- rhombohedral InGa₂AlO₆ (R3), uniaxially strained by -4.5% along [11̄00], zero transverse strain: MACE-MPA-0 (machine-learned potential) elastic strain energy 24.01 meV per atom, uniaxial normal stress (compression negative) -17.34 GPa
- monoclinic MnSnTa₂O₈ (C2/m), ε_biax = +2.4% in the (100) plane, all other strains zero: DFT (PBE) largest local magnetic moment (spin contribution) 4.840 μ_B, elastic strain energy 7.072 meV per atom, average in-plane stress (tensile positive) 2.989 GPa
- monoclinic CdHgZnTe₃ (Cm), 57% unlike-species pairs, Cm ordering: HSE03 (remark: doubtful: it includes the strain energy of another functional's geometry) energy relative to the Cm ordering with 71% unlike pairs 0.012 meV per atom
- monoclinic ordered Ga₀.₈₇₅Al₀.₁₂₅As (Cm), -2% biaxial strain parallel to (100): DFT (PBE) harmonic average of the effective mass of holes over crystal directions 0.079 m₀, average in-plane stress (tensile positive) -3.179 GPa
- GeSi3O8 (Cmmm), +1.6% biaxial strain in the (001) plane: rigid-ion Morse (force field) elastic strain energy 5.505 meV per atom, average in-plane stress (tensile positive) 6.111 GPa
- tetragonal Rb₂Mg₂SbBi (P4mm), +2% uniaxial deformation along [001]: DFT (PBE) average volume per atom 36.3 Å³/atom
- hexagonal AgCu₂Sn (P6̄m2): PET-OMat-S (machine-learned potential) average volume per atom 17.1 Å³/atom
- NiSO4 (Cmcm): PBE+U lattice constant a 5.200 Å, lattice parameter b 7.956 Å, unit-cell edge length c 6.448 Å [experimental value: a = 5.155, b = 7.842, c = 6.338 Å (diffraction, on the paper's own axes)]